Simulation summary

hexagonal CaAs (space group P-62m) by r2SCAN -> volume 26 Å³ per atom; vs measured: volume = 26.39 Å³/atom (diffraction)
tetragonal NiRhFeMo (space group I-4m2), neutral antisite Fe on the Ni sublattice (Fe_Ni), 36-atom host supercell by PBEsol -> density of states within about 0.4 eV of the Fermi level 0.866 states/eV per atom, spin polarisation near the Fermi level -15.44 %, net spin moment of the cell 20.88 μB, largest spin moment on one atom 2.236 μB
Y2Ga3Al3 (space group Pmmm), neutral Al-on-Y antisite, 32-atom cell, from the pure elements by r2SCAN -> formation energy 3.0 eV
hexagonal Zr4AsN2S (space group P-6m2), neutral Zr vacancy defect (Vac_Zr) (site 1 of 2), pure-element reservoirs, 32-atom supercell by PET-MAD-S 1.6 (machine-learned potential) -> formation energy 2.1 eV
WInO4 (space group Cmmm), (010) surface, 14.1 Å film by HSE06 (remark: doubtful: it includes the strain energy of another functional's geometry) -> surface energy 0.8 J/m²
orthorhombic Te(010) slab (space group P212121), 17.0-Å-thick slab by TASK -> electron affinity 4.0 eV; vs measured: Te (hexagonal, P3121): electron affinity = 4.44 eV
orthorhombic Ga5NPAs3(010) slab (space group Imm2), 7.6-Å-thick slab by HISS -> computed smallest direct gap 1.223 eV
tetragonal Mg2SiTe4 (space group I-42m) by PBEsol+SOC -> computed widest gap near the Fermi level 1.509 eV, computed gap between filled and empty levels 1.509 eV